Q: What does LDA give for GaAl4As5 in Cm?
A: The volume is 22.3 Å³ per atom.

Experimentally, unstrained NbNi3 (I4/mmm) has a volume of 12.14 Å³/atom (diffraction).
Q: What does GGA-PBEsol give for gamma''-NbNi3 in No. 139 (-1% strain applied along the [001] axis)?
A: The volume is 11.9 Å³ per atom.

Task: estimate the PET-OMat-S (machine-learned potential) result for BiGa2Al3As6 in No. 156.
Answer: volume 25.5 Å³ per atom

Task: estimate the HSE result for La2TiTe in No. 166 (remark: not the ground state; doubtful).
Answer: volume 33.6 Å³ per atom

Task: estimate the GGA-PBEsol result for lithium azide (LiN3) in No. 166.
Answer: volume 10.9 Å³ per atom

Q: What does LDA give for Ti2MoAl5 in No. 139?
A: The volume is 14.9 Å³ per atom.

Q: What does LDA give for RbLiZnF6 in No. 149 (+1.5% strain applied along the [0001] axis)?
A: The volume is 13.8 Å³ per atom.

Task: estimate the GGA-PBEsol result for AlInN2 in No. 115.
Answer: volume 12.8 Å³ per atom